Simulation summary

tetragonal zircon VBiO4 [I4_1/amd] / r²SCAN0 / ΔH_f -2.08 eV per atom
NiAs-type SnPt [P6_3/mmc] / PBEsol / cell length a 4.124 angstrom / unit cell dimension c 5.439 angstrom; vs expt.: a = 4.111, c = 5.439 Å (NiAs type (B8), X-ray diffraction)
garnet-type Al2Co3Si3O12 / optB86b-vdW / elastic stiffness c33 298 GPa / elastic stiffness c44 85.7 GPa / elastic stiffness c66 85.7 GPa
rhombohedral TiF3 / MACE-MPA-0 (a learned potential that was trained on PBE), at its own relaxed structure and not DFT's (remark: in space group Pm-3m) / ΔH_f -3.32 eV per atom; vs expt.: formation enthalpy = -1436.2 kJ/mol (298 K)
matlockite-type BiOCl / HSE06, corrected for spin-orbit coupling / ΔH_f -1.07 eV per atom; vs expt.: formation enthalpy = -365.3 kJ/mol (E0_1 type, 298 K)
powellite (MoCaO4) / HSE06 / cell length a 5.238 angstrom / unit cell dimension c 11.455 angstrom; vs expt.: a = 5.24, c = 11.46 Å (H0_4)
CaC2-type LaC2 / PBE0 / mean atomic volume 16.9 A^3/atom; vs expt.: volume = 16.95 Å³/atom (diffraction)
monoclinic La2MgTiO6 (lanthanum magnesium titanium oxide) [P2_1/c] / r2SCAN / mean atomic volume 12.2 A^3/atom; vs expt.: volume = 12.10 Å³/atom (diffraction)
tetragonal Cu2CoSnS4 (copper cobalt tin sulfide) [I-42m] / r²SCAN+D3 (remark: the highest of several in any direction; with PBEsol+U's ε∞) / LO phonon frequency at Γ 354 cm⁻¹
trigonal CsTa3O12Se2 [P-3m1] / AM05 / mean atomic volume 16.2 A^3/atom; vs expt.: volume = 15.47 Å³/atom (293 K, diffraction)
Ruddlesden-Popper Sr2TiO4 [I4/mmm] / AM05 / cell length a 3.880 angstrom / unit cell dimension c 12.518 angstrom; vs expt.: a = 3.88, c = 12.6 Å (K2NiF4 type, X-ray diffraction)
perovskite KCuF3 [I4/mcm] / PBEsol / ΔH_f -2.09 eV per atom
chalcopyrite CuGaS2 [I-42d] / r²SCAN0 (remark: the highest of several in any direction) / LO phonon frequency at Γ 410 cm⁻¹
chalcopyrite FeCuS2 / AM05 / longitudinal acoustic velocity (v_L) 4.88 km/s / speed of sound (shear) 2.21 km/s / Debye temperature 287 K; vs expt.: longitudinal speed of sound = 4.72 km/s (tetragonal chalcopyrite, ceramic, 300 K, ultrasonic 5 MHz transducer), transverse speed of sound = 2.536 km/s (tetragonal chalcopyrite, ceramic, 300 K, ultrasonic 5 MHz transducer), Debye temperature = 294 K (chalcopyrite)
antiferroelectric orthorhombic HfPbO3 / LAK / calculated smallest valence-to-conduction band separation at the same k-point 3.43 eV; vs expt.: band gap = 3.4 eV (perovskite, optical measurement)
α-TaBiO4 / PBEsol / mean atomic volume 13.8 A^3/atom; vs expt.: volume = 13.72 Å³/atom (diffraction)